Simulation summary

Formula & Space group & Case & Functional & Volume per atom [Å³/atom] & experimental value \\
\hline
cubic tungsten(IV) sulfide & Fd-3m & - & PBEsol & 16.8 & WS2 (R3m): volume = 17.74 Å³/atom (diffraction) \\
trigonal TaMoSTe3 & P3m1 & -3.6% uniaxial strain along [1-100] & optB88-vdW & 25.1 & - \\
hexagonal TiFeAs & P-62m & - & PBE & 13.9 & - \\
monoclinic ordered Ge0.25Si0.75O2 & C2 & -0.5% biaxial strain in the (001) plane & PBE & 15.2 & - \\
tetragonal YRh2Si2 & I4/mmm & at 2 GPa & PBEsol & 15.8 & - \\
ZrTiSi2 & Pmmm & - & MACE-MPA-0 (machine-learned potential) & 16.6 & - \\
K2Mn4Zn2O7 & P42/mnm & - & PBE+U & 14.6 & - \\
cubic ordered GaSb0.75As0.25 & P-43m & - & PBEsol & 27.1 & - \\
TiNiGe & Pnma & - & PET-OMat-S+D3(BJ) (machine-learned potential) & 13.5 & - \\
ZrMoCSi & R3m & - & PBEsol & 14.2 & - \\
Sr2SbCl & P4/mmm & - & PBE & 35.4 & - \\
tetragonal TaAg2 & I4/mmm & at 9 GPa & PBEsol & 15.9 & - \\
tetragonal Li4Fe4As3Bi & P4mm & spins alternating (100) planes & PBEsol & 15.3 & - \\
trigonal Ba2ZrTiS6 & P-3m1 & -1.2% biaxial strain in the (11-20) plane & PET-OMat-S (machine-learned potential) & 24.5 & - \\
monoclinic HfZr2N3 & P2/m & +0.75% biaxial strain in the (001) plane & r2SCAN & 12.0 & - \\
Ca2CdSnCl8 & P4mm & at 3 GPa & SevenNet-0+D3(BJ) (machine-learned potential) & 24.5 & - \\
monoclinic FePdAs2Se2 & P2_1 & - & PBEsol & 16.7 & - \\
tetragonal ordered Mg0.5Cd0.5Te & I-42d & - & revPBE+D3(BJ) & 33.0 & - \\
trigonal ordered InSe0.25S0.75 & P3m1 & - & LDA & 25.7 & - \\
monoclinic NaLiTaNbO6 & C2 & -1% uniaxial strain along [001] & PET-OMAD-S (machine-learned potential) & 12.8 & - \\
tetragonal bismuth nickel oxide & P4mm & - & PBE & 11.8 & - \\
NiAl2 & P-3m1 & - & rVV10 & 13.9 & - \\
monoclinic HfMoV2O8 & P2 & - & PBEsol & 11.9 & - \\
trigonal Sc2InN3 & P-3m1 & - & PET-MAD-S 1.6 (machine-learned potential) & 11.7 & - \\
orthorhombic CuSn4 & Ccce & - & MACE-MPA-0 (machine-learned potential) & 24.6 & - \\
Ag5NiSn2 & Pm & - & PBEsol & 17.2 & - \\
Ag2TaNbO6 & Amm2 & - & revPBE & 18.3 & - \\
orthorhombic GeSi5 & Pmma & -1.6% uniaxial strain along [010] & GFN1-xTB (tight binding) & 22.2 & - \\
B2 MgAu & Pm-3m & - & EAM (force field) & 19.1 & volume = 17.48 Å³/atom (diffraction) \\
orthorhombic CrW2CN2 & Amm2 & - & PET-OMat-S (machine-learned potential) & 9.8 & - \\
trigonal ordered Sn0.375Ge0.375Si0.25 & P3m1 & - & GFN1-xTB (tight binding) & 26.9 & - \\
trigonal Ga5AlN6 & P3m1 & - & AM05 & 11.3 & - \\